PBE+D3(BJ) predicts that the (10-11) face of ilmenite sodium metaantimonate in R-3, No. 148 (18.0 Å film) has a computed lowest direct band-gap energy E<sub>dir</sub> of 1.648 eV. When bulk NaSbO3 (ilmenite, R-3) is measured, the band gap is 3.6 eV.

HSE06@PBE predicts that ordered Cd<sub>0.5</sub>Zn<sub>0.5</sub>Te in P3m1, No. 156 has a computed lowest direct band-gap energy E<sub>dir</sub> of 1.350 eV.

r²SCAN gives the (100) surface of rutile SnO2 in P42/mnm (9.7 Å film) a computed lowest direct band-gap energy E<sub>dir</sub> of 2.198 eV. When bulk SnO2 (tetragonal, P42/mnm) is measured, the band gap is 3.54 eV (300 K).

PBE0@PBE gives the (100) surface of MgSb2O6 in P42/mnm (4.7 Å film) a computed lowest direct band-gap energy E<sub>dir</sub> of 4.222 eV. Experiment gives bulk MgSb2O6 (P42/mnm) an optical gap of 4.3 eV (powder, optical).